* CrCo₃Si₄ in No. 146: PBEsol energy of formation -0.57 eV/atom
* marcasite-type ruthenium diantimonide, biaxially strained by -1.5% in the (100) plane: PET-OMat-S (machine-learned potential) volume 21.4 Å³/atom; vs experiment: unstrained RuSb2 (Pnnm): volume = 21.05 Å³/atom (diffraction)
* LiScN₂Br₂ in No. 14: PET-MAD-S 1.6 (machine-learned potential) lowest optical phonon at the zone centre (negative if imaginary) -101.8 cm⁻¹
* Ni₃SO₆ in No. 146: PET-OMat-S (machine-learned potential) elastic constant C44 66.54 GPa, Poisson's ratio (Hill average) 0.280, longitudinal speed of sound in a polycrystal 7.024 km/s, transverse speed of sound in a polycrystal 3.882 km/s, elastic Debye temperature 610.6 K
* Pb₂ZrTiO₆ (PZT 50/50) in No. 25, biaxially strained by +2.4% in the (010) plane: HSE06 calculated smallest direct gap 3.764 eV
* NaCl-type strontium telluride, biaxially strained by -2.4% in the (111) plane: PBEsol energy relative to the unstrained cell 7.748 meV/atom, mean in-plane stress, positive in tension -1.468 GPa
* MnTiO4 in Cmmm: LDA+U (remark: not the ground state) net moment 0.50 μB/atom
* ordered Ge₀.₅Si₀.₅O₂ in No. 166: PBE calculated band gap 3.94 eV